Calculated properties

HfTiN (Cmmm) / r2SCAN meta-GGA / formation energy per atom -1.39 eV/atom
corundum-type V2O3 (R-3c) / SCAN / formation energy per atom -2.71 eV/atom; vs lab value: formation enthalpy -2.57 eV/atom (298 K)
Nb2AuC (Cmcm) / r2SCAN meta-GGA / formation energy per atom -0.51 eV/atom
CuSc3O6 (R3) / r2SCAN meta-GGA / formation energy per atom -2.95 eV/atom
Ba3PbZrO7 (I4mm) / HSE06 hybrid DFT / formation energy per atom -2.58 eV/atom
Ti15S16 (Cm) / r2SCAN meta-GGA / formation energy per atom -1.62 eV/atom
Na4NbAlAs4 (I222) / r2SCAN meta-GGA / formation energy per atom -0.62 eV/atom
PdSn2 (Fm-3m) / r2SCAN meta-GGA / formation energy per atom -0.34 eV/atom; vs lab value: PdSn2 (I41/acd): formation enthalpy -150 kJ/mol (at 300 K, by direct drop calorimetry)